Benchmark for C8H16N2O12Se2V2 (P-1)

Volume
- calculated, r2SCAN+rVV10: 9.7 Å³/atom
- measured: 10.04 Å³/atom (100 K, diffraction)